Simulation summary

tetragonal Mg4ZnO5 (space group I4/m) (+1% biaxial strain in the (001) plane) was studied in PET-OMAD-S (machine-learned potential), where its volume per atom equals 10 Å3/atom.

Within PBEsol, trigonal Hf8Al4CN3 (space group P-3m1) is found to have a volume per atom of 16 Å3/atom.

Within r2SCAN, monoclinic Ta3Nb2C5 (space group C2/m) (+1% uniaxial strain along [010]) is found to have a volume per atom of 11 Å3/atom.

Within PBEsol, monoclinic HfZrTi2O8 (space group C2/m) (-1% biaxial strain in the (100) plane) is found to have a volume per atom of 11 Å3/atom.

WMoS4 (space group P-6m2) (+3% biaxial strain in the (0001) plane) was studied in GFN1-xTB (tight binding) (remark: doubtful: it relaxed to a cell whose proportions differ from the given one's by over 8%), where its volume per atom equals 18 Å3/atom.

When ZnLi (Fd-3m) is measured, the volume is 15.14 Å³/atom (diffraction). cubic ZnLi (space group Pm-3m) was studied in optB86b-vdW, where its volume per atom equals 14 Å3/atom.

Within PBE, LaBiAl2O6 (space group R32) is found to have a volume per atom of 11 Å3/atom.

Measurements on BaTiO3 (R3m) at ambient pressure find a volume of 12.83 Å³/atom (diffraction). rhombohedral barium titanium oxide (space group R3m) (at 10 GPa) was studied in PBE, where its volume per atom equals 12 Å3/atom.

monoclinic Cd2ZnTe3 (space group Cm) (+1% uniaxial strain along [001]) was studied in BLYP+D3, where its volume per atom equals 34 Å3/atom.

Within SevenNet-l3i5 (machine-learned potential), rhombohedral NaCuNb2O6 (space group R3) is found to have a volume per atom of 12 Å3/atom.

Within optB88-vdW, rhombohedral CuTlO2 (space group R-3m) (at 6 GPa) (remark: doubtful) is found to have a volume per atom of 13 Å3/atom.

Within PBE, rhombohedral GaAl3PAs3 (space group R3m) (-1% biaxial strain in the (0001) plane) is found to have a volume per atom of 23 Å3/atom.